Simulation summary

According to PET-OMAD-S (machine-learned potential), WV₂TaC₄ (Pmm2) has a formation enthalpy of -0.38 eV per atom.

According to MVS, cubic LiZnSb has a theoretical band-gap energy of 1.66 eV.

According to DFT (PBEsol), ordered HgS₀.₅Se₀.₂₅Te₀.₂₅ (I-42m) has a softest optical mode frequency at q = 0 (negative if unstable) of 19.86 cm⁻¹, a mean phonon thermal conductivity κ_ph at a temperature of 300 K of 0.517 W m⁻¹ K⁻¹, a phonon thermal conductivity along the c-axis at 300 K of 0.419 W m⁻¹ K⁻¹ and an average κ_L at 300 K (isotopically pure) of 0.517 W m⁻¹ K⁻¹.

According to AM05, CaCdSe₂ (R-3m) has a theoretical minimum direct energy gap of 1.726 eV.

According to r2SCAN meta-GGA, ordered PbS₀.₂₅Se₀.₅Te₀.₂₅ (R3m) (+1.5% biaxial strain in the (11-20) plane) has a softest optical mode frequency at q = 0 (negative if unstable) of 25.29 cm⁻¹.

According to HSE06 hybrid DFT, TaAu (P4/mmm) (3 + 3 superlattice) (remark: doubtful: it includes the strain energy of another functional's geometry) has a formation enthalpy of -0.10 eV per atom.

At the r2SCAN meta-GGA level, Cs₂KIrH₆ (Fm-3m) shows a lattice parameter along the a axis of 8.841 Å, a density of 4.837 g/cc and an avg. NN distance r_NN of 2.088 Å.

At the r2SCAN meta-GGA level, MgYSn₂ (I4/mmm) shows a softest optical mode frequency at q = 0 (negative if unstable) of 92.52 cm⁻¹, an e-ph resistivity at 300 K (I ∥ ab) of 21.40 μΩ cm, a phonon-limited electrical resistivity ρ_c at 300 K of 21.98 μΩ cm, an electron-phonon coupling constant λ of 0.517 and an electronic mean free path ℓ at 300 K of 6.966 nm.

According to DFT (PBEsol), V₄Nb (R-3m) has a mean atomic volume of 13.9 Å³/atom.

According to HSE06+D3(BJ), HfV2S6 (P-31m) (remark: doubtful: the run may have ended in a false, metastable or unconverged electronic or spin state; without LO-TO splitting) has a highest optical phonon frequency at Γ of 436 cm⁻¹.

According to DFT-LDA, VMoNi10 (P-1) (remark: doubtful: it includes the strain energy of another functional's geometry) has a formation enthalpy of -0.14 eV per atom.

According to r2SCAN meta-GGA, SrPdRhGe₂ (I-4m2) (on the lattice of CaPdRhGe2) has an e-ph resistivity at 300 K (I ∥ ab) of 28.37 μΩ cm, a phonon-limited electrical resistivity ρ_c at 300 K of 24.27 μΩ cm, an electron-phonon coupling constant λ of 0.406 and an electronic mean free path ℓ at 300 K of 5.874 nm.

At the r2SCAN+D3(BJ)-ATM level, K4AgCl5 (R-3m) (remark: without LO-TO splitting) shows a highest optical phonon frequency at Γ of 218 cm⁻¹.

At the r2SCAN meta-GGA level, VGe₂ (P6₂22) (on the lattice of TiGe2) (remark: doubtful) shows a spin polarization near the Fermi level of 20.06 % and a maximum site-projected spin moment of 0.894 μ_B.

According to r2SCAN meta-GGA, rutile IrO₂ (-3.6% biaxial strain in the (110) plane) has a strain perpendicular to the (110) plane of 2.188 %.

According to HSEsol, L12 TiPd₃ (Pm-3m) (+2% biaxial strain in the (001) plane) has a mean atomic volume of 14.5 Å³/atom. Experiment gives unstrained TiPd3 (Pm-3m) a volume of 13.94 Å³/atom (diffraction).